First-principles data

| compound | space group | system | theory | result | expt. |
|---|---|---|---|---|---|
| calcite-type ScBO3 | R-3c, No. 167 | at 1.5 gigapascals | r2SCAN meta-GGA | effective mass of electrons 1.46 m0 | - |
| tetragonal PbTiO3 | P4mm, No. 99 | at 5 gigapascals | GGA-PBEsol | c33 154.1 GPa; c44 64.86 GPa; Voigt-Reuss-Hill Poisson ratio ν_VRH 0.293; longitudinal sound velocity v_l (polycrystalline) 5.429 km s⁻¹; transverse acoustic velocity v_T in polycrystalline form 2.937 km s⁻¹; Debye temperature Θ_D from the average sound velocity 427.1 K | PbTiO3 (P4mm) at ambient pressure: C44 71 GPa (single crystal, Brillouin scattering); PbTiO3 (perovskite, P4mm) at ambient pressure: Poisson's ratio 0.2 (ceramic, approximate); PbTiO3 (tetragonal, P4mm) at ambient pressure: C33 66 GPa; PbTiO3 (P4mm) at ambient pressure: Debye temperature 337 K (polycrystal, calorimetric, specific heat) |
| W | - | (111) in-plane biaxial strain of -2% | EAM (force field) | strain energy per atom 24.38 meV atom⁻¹; avg. in-plane stress (+ = tension) -14.79 GPa | - |
| rhombohedral YOF | R-3m, No. 166 | - | GW (G0W0@PBE) | calculated bandgap 7.16 eV | band gap 7.2 eV (powder) |
| GeS | R3m, No. 160 | - | GGA-PBEsol | isotropic shear modulus μ (Hill approximation) 38.70 GPa; modulus of elasticity (Hill average) 93.13 GPa; c11 126.6 GPa; c12 28.47 GPa; c13 32.51 GPa; c33 58.86 GPa | - |
| TiRhCoAl | P4mm, No. 99 | - | GGA-PBE | ΔE_f -0.73 eV/atom | - |
| antifluorite Mg2Si | - | uniaxially strained by +2% along [111] | RPBE | volume 22.2 A^3/atom | unstrained Mg2Si (Fm-3m): volume 21.34 Å³/atom (diffraction) |
| Cd3SnSe4 | P4/mmm, No. 123 | - | GGA-PBEsol | volume 23.3 A^3/atom | - |